Simulation summary

With PBEsol, we obtain for rhombohedral AlBiO₃ a me* of 0.40 mₑ.
Calculations on Cs2SnCl6 (space group Fm-3m) (at 1 GPa) with GLLB-SC yield a calculated smallest valence-to-conduction band gap at the same k-point of 4.797 eV. In experiments on Cs2SnCl6 (cubic vacancy-ordered double perovskite, Fm-3m) at ambient pressure, the optical gap is 3.97 eV (powder, UV-visible reflectance/absorption).
Calculations on ordered Si₀.₅Ge₀.₁₂₅Sn₀.₃₇₅ (space group No. 3) (+3% uniaxial strain along [010]) with GFN1-xTB (tight binding) yield a total energy per atom referenced to zero strain of 3.741 meV/atom and a uniaxial stress (tension positive) of 1.539 GPa.
With LDA, we obtain for simple cubic As a V/N of 19.2 Å3/atom. Measurements on As (R-3m) find a volume of 21.33 Å³/atom (78 K, diffraction).
Calculations on Ru2CoAgAl4 (space group R-3m) with LDA yield a ΔHf of -0.52 eV atom⁻¹.
Calculations on barium scandium niobium oxide (Ba₂ScNbO₆) (space group No. 123) with rSCAN yield a V/N of 14.2 Å3/atom.
With SevenNet-l3i5 (machine-learned potential), we obtain for RuWCN (space group P3m1) a lowest optical-branch frequency at the BZ center (negative for an imaginary mode) of -35.92 cm⁻¹.
With PBEsol, we obtain for cobalt nickel carbide (Co₃NiC₂) (space group No. 6) (+2.4% biaxial strain in the (001) plane) a V/N of 9.1 Å3/atom.
Calculations on palladium platinum silicide (PdPt₃Si₄) (space group No. 107) with PBE yield a V/N of 14.7 Å3/atom.
Calculations on lead tantalum tin oxide (Pb₂TaSnO₆) (space group No. 123) (at 2.5 GPa) with PBE yield a unit-cell parameter a of 4.101 angstrom, a unit-cell parameter c of 8.264 angstrom, a ρ_calc of 9.677 g/cm3, an average nearest-neighbor distance ⟨dNN⟩ of 2.189 angstrom and an average distance from the Pb site to its 12 nearest neighbors of 2.909 angstrom.
With HSEsol, we obtain for monoclinic GaAlO₃ (space group No. 12) (+1.6% uniaxial strain along [100], other dimensions held) a calculated band gap of 5.03 eV. Experiment gives GaAlO3 (alloy, R-3c) a band gap of 6.45 eV (film, XPS energy-loss onset).
Calculations on hafnium selenide (HfSe₂) (space group No. 194) (at 2 GPa) with PET-OMAD-S (machine-learned potential) (remark: doubtful: it includes the strain energy of another functional's geometry) yield a ΔH relative to the 1T polytype of 141.1 meV/atom.
With PBE, we obtain for CsPbCl₂Br (space group No. 123) a me* of 0.24 mₑ.
Calculations on tin hafnium ruthenium oxide (Sn₂HfRuO₆) (space group No. 87) with PBEsol yield a ρ_calc of 8.092 g/cm3, an average nearest-neighbor distance ⟨dNN⟩ of 2.097 angstrom, a unit-cell parameter a of 5.585 angstrom, a unit-cell parameter c of 8.065 angstrom and an average distance from the Sn site to its 12 nearest neighbors of 2.823 angstrom.
With r2SCAN, we obtain for titanium nickel silicide (Ti₃NiSi₈) (space group No. 65) a DOS near EF (about ±0.4 eV) of 0.411 states/eV per atom.
With PBE, we obtain for iron cobalt nickel boride (FeCo₂NiB₂) (space group No. 42) (-2% biaxial strain in the (100) plane) a net magnetic moment μ of 0.65 μB per atom.